| Formula | Symmetry | Case | Theory | Result | measured |
|---|---|---|---|---|---|
| Mg₂ScSn | P4/mmm, #123 | at 2 GPa | DFT (r2SCAN) | unit-cell parameter a 4.315 angstrom; c-axis lattice parameter 4.513 angstrom; density 4.194 g/cm3; mean NN distance 3.051 angstrom; distance from magnesium to the closest atom in its first coordination shell 3.051 angstrom; maximum first-shell bond length around magnesium 3.122 angstrom | - |
| PbSe₅Sn₄ | I4/m, #87 | at 4 GPa | DFT-PBEsol | unit-cell parameter a 9.267 angstrom; c-axis lattice parameter 5.857 angstrom; density 7.110 g/cm3; mean NN distance 2.906 angstrom; distance from tin to the closest atom in its first coordination shell 2.900 angstrom; maximum first-shell bond length around tin 2.933 angstrom | - |
| CaPbHf2O6 | Imm2 | +3% biaxial strain in the (100) plane | DFT (r2SCAN) | unit-cell parameter a 5.661 angstrom; b 8.297 angstrom; c-axis lattice parameter 5.921 angstrom; density 8.362 g/cm3; mean NN distance 2.188 angstrom; distance from lead to the closest atom in its first coordination shell 2.623 angstrom | - |
| KLaS2 | R-3m | +3% uniaxial strain along [1-100] | DFT (r2SCAN) | unit-cell parameter a 4.381 angstrom; c-axis lattice parameter 21.76 angstrom; density 3.398 g/cm3; mean NN distance 3.004 angstrom; distance from sulfur to the closest atom in its first coordination shell 2.917 angstrom; maximum first-shell bond length around sulfur 3.304 angstrom | unstrained KLaS2 (R-3m): a = 4.265, c = 21.929 Å (300 K, diffraction) |
| Rb₂S₂Te | Cmc2₁, #36 | ε_biax = +3% in the (001) plane | DFT (r2SCAN) | unit-cell parameter a 7.952 angstrom; b 11.12 angstrom; c-axis lattice parameter 7.793 angstrom; density 3.495 g/cm3; mean NN distance 2.836 angstrom; distance from rubidium to the closest atom in its first coordination shell 3.447 angstrom | - |
| Cl₆NS₂Sb | Immm, #71 | at 1 GPa | HSE06+D3 | unit-cell parameter a 6.987 angstrom; b 7.854 angstrom; c-axis lattice parameter 9.168 angstrom; density 2.724 g/cm3; mean NN distance 2.102 angstrom; distance from sulfur to the closest atom in its first coordination shell 1.474 angstrom | Cl6NS2Sb (Immm): a = 7.07, b = 7.976, c = 9.299 Å (diffraction, on the paper's own axes) |
| MoNb₅ | Cmmm, #65 | uniaxial strain ε = -3.6% along [010] | DFT (r2SCAN) | unit-cell parameter a 4.755 angstrom; b 13.42 angstrom; c-axis lattice parameter 3.296 angstrom; density 8.854 g/cm3; mean NN distance 2.753 angstrom; distance from molybdenum to the closest atom in its first coordination shell 2.723 angstrom | - |
| Pt₂SrYZn | F222, #22 | - | DFT (r2SCAN) | unit-cell parameter a 6.100 angstrom; b 6.104 angstrom; c-axis lattice parameter 12.32 angstrom; density 9.155 g/cm3; mean NN distance 2.841 angstrom; average distance d_avg from Y to the 8 nearest atoms 2.914 angstrom | - |
| IKO₆Sr₂ | R3̄, #148 | - | DFT (r2SCAN) | unit-cell parameter a 6.148 angstrom; c-axis lattice parameter 14.14 angstrom; density 4.705 g/cm3; mean NN distance 2.075 angstrom | - |
| TiF | R-3m | -1% biaxial strain in the (0001) plane | r2SCAN+D3(BJ) | unit-cell parameter a 2.915 angstrom; c-axis lattice parameter 20.74 angstrom; density 4.364 g/cm3; mean NN distance 2.085 angstrom; distance from fluorine to the closest atom in its first coordination shell 2.085 angstrom; maximum first-shell bond length around fluorine 2.085 angstrom | - |
| SZn | P6₃mc, #186 | at 5 GPa | DFT (r2SCAN) | unit-cell parameter a 3.739 angstrom; c-axis lattice parameter 42.78 angstrom; density 4.373 g/cm3; mean NN distance 2.290 angstrom; distance from sulfur to the closest atom in its first coordination shell 2.289 angstrom; maximum first-shell bond length around sulfur 2.294 angstrom | SZn (α, hexagonal, P63mc) at ambient pressure: density = 3.98 g/cm³ |
| CdLi₂SSe₂SiTe | Cm, #8 | - | DFT (r2SCAN) | unit-cell parameter a 8.220 angstrom; b 8.172 angstrom; c-axis lattice parameter 7.026 angstrom; density 4.004 g/cm3; mean NN distance 2.351 angstrom; lattice parameter β (conventional cell) 124.0 deg | - |
| SrIn2SnO6 | R-3 | - | DFT (r2SCAN) | unit-cell parameter a 5.532 angstrom; c-axis lattice parameter 17.63 angstrom; density 5.671 g/cm3; mean NN distance 2.145 angstrom; average distance d_avg from In to the 6 nearest atoms 2.202 angstrom | - |
| AuSb₂Sn | Cmmm, #65 | - | DFT-PBEsol | unit-cell parameter a 5.883 angstrom; b 8.251 angstrom; c-axis lattice parameter 4.156 angstrom; density 9.206 g/cm3; mean NN distance 2.811 angstrom; distance from gold to the closest atom in its first coordination shell 2.767 angstrom | - |
| O₃Sn₂ | C2/m, #12 | - | r2SCAN+rVV10 | unit-cell parameter a 14.51 angstrom; b 3.214 angstrom; c-axis lattice parameter 7.874 angstrom; density 6.061 g/cm3; mean NN distance 2.072 angstrom; lattice parameter β (conventional cell) 121.6 deg | - |
| AlO₂Sb | C2/m, #12 | - | DFT-PBEsol | unit-cell parameter a 5.218 angstrom; b 3.012 angstrom; c-axis lattice parameter 6.743 angstrom; density 5.862 g/cm3; mean NN distance 2.062 angstrom; average distance d_avg from Sb to the 2 nearest atoms 2.321 angstrom | - |